Calculated properties

Ni2O14P4Si (space group #15)
functional: r2SCAN+U
density: 3.32 g/cm³
energy above competing phases: 1 meV/atom

hexagonal Laves phase Fe2Ti
functional: r²SCAN
bulk modulus: 146 GPa
measured: bulk modulus 193 GPa (powder, energy-dispersive XRD in diamond anvil cell)

Ca2CdSb2 (space group #62)
functional: strained cells' stresses (r2SCAN+rVV10)
longitudinal modulus, as AMSET was given it: 72 GPa

ReTe2 (space group #2)
functional: HSE06+D3
net moment: 0.00 μB per atom

A-type La2O3
functional: r²SCAN
electronic permittivity by r2SCAN: 4.47
measured: electronic permittivity 4 (refractive index squared)

Mg2O6VW (space group #1)
functional: r2SCAN+U+rVV10
density: 6.04 g/cm³
energy above competing phases: 59 meV/atom

La2InN (space group Cmcm)
functional: a learned potential, harmonic, on a structure that the potential relaxed and DFT didn't
lowest optical phonon at Γ (negative if imaginary) by a learned potential: 56 cm⁻¹
highest phonon at Γ without the LO shift by a learned potential: 334 cm⁻¹
lowest phonon among the waves that double the cell (negative if imaginary) by a learned potential: -8 cm⁻¹
most imaginary phonon (negative, or 0 if there is none) by a learned potential: -8 cm⁻¹
top of the phonon spectrum by a learned potential: 384 cm⁻¹

BaVS3 (space group Cmc21), (021) surface
functional: r²SCAN
remark: may be polar
surface energy: 0.40 J/m²

Mg5Pd2Ga5 (space group C2/m), (31-2) surface
functional: r²SCAN
surface energy: 0.89 J/m²

CaP2Pd4 (space group #136)
functional: r²SCAN
net moment: 0.00 μB per atom

Ni3RhZr4 (space group #25)
functional: r²SCAN
density: 7.87 g/cm³
energy above competing phases: 11 meV/atom
cohesive energy: 5.82 eV/atom
states at Fermi level: 0.68 per eV per atom

Ho3O6Sc (space group #148)
functional: HSE06, on the structure from r2SCAN, of the electrons alone, at long wavelengths
birefringence in HSE06: 0.021
refractive index in HSE06: 1.911

B2BaO6Sn (space group #148)
functional: r2SCANh
calculated band gap: 5.59 eV

IrOY3 (space group #63)
functional: r2SCAN, from the optical spectrum
plasma energy of the free electrons: 2.37 eV

C3TlZr4 (space group #166)
functional: r²SCAN
energy of formation: -0.89 eV per atom

F8RaY2 (space group #12)
functional: r²SCAN
net moment: 0.00 μB per atom